Calculated properties

In the lab, HgO (Pnma) shows a band gap of 1.9 eV (powder).
Q: What does HSE06 with spin-orbit coupling give for hexagonal HgO (space group No. 152)?
A: The share of the conduction edge's spins on one axis in HSE06 is 74 %, the spin splitting at the conduction edge in HSE06 is 12 meV, the band gap with spin-orbit coupling in HSE06 is 2.53 eV, the spin splitting at the valence edge in HSE06 is 64 meV, the linear coefficient of the conduction edge's spin splitting in HSE06 is 0.23 eV Å and the overall share of the conduction edge's spins on one axis in HSE06 is 74 %.

Q: What does HSE06 with spin-orbit coupling give for BiBO3 (space group No. 9)?
A: The share of the conduction edge's spins on one axis in HSE06 is 89 %, the spin splitting at the conduction edge in HSE06 is 144 meV, the band gap with spin-orbit coupling in HSE06 is 3.85 eV, the share of the valence edge's spins on one axis in HSE06 is 51 %, the spin splitting at the valence edge in HSE06 is 93 meV and the linear coefficient of the valence edge's spin splitting in HSE06 is 0.34 eV Å.

Experimentally, PbHfO3 (perovskite, Pbam) has a band gap of 3.4 eV (optical measurement).
Q: What does HSE06 with spin-orbit coupling give for PbHfO3 (space group No. 161)?
A: The share of the conduction edge's spins on one axis in HSE06 is 78 %, the spin splitting at the conduction edge in HSE06 is 15 meV, the band gap with spin-orbit coupling in HSE06 is 3.71 eV, the share of the valence edge's spins on one axis in HSE06 is 87 %, the spin splitting at the valence edge in HSE06 is 6 meV and the linear coefficient of the valence edge's spin splitting in HSE06 is 0.24 eV Å.

Q: What does HSE06 with spin-orbit coupling give for LiPbAt3 (space group No. 156)?
A: The share of the conduction edge's spins on one axis in HSE06 is 50 %, the spin splitting at the conduction edge in HSE06 is 0.000 meV, the band gap with spin-orbit coupling in HSE06 is 0.69 eV, the share of the valence edge's spins on one axis in HSE06 is 50 %, the spin splitting at the valence edge in HSE06 is 3 meV and the linear coefficient of the valence edge's spin splitting in HSE06 is 0.24 eV Å.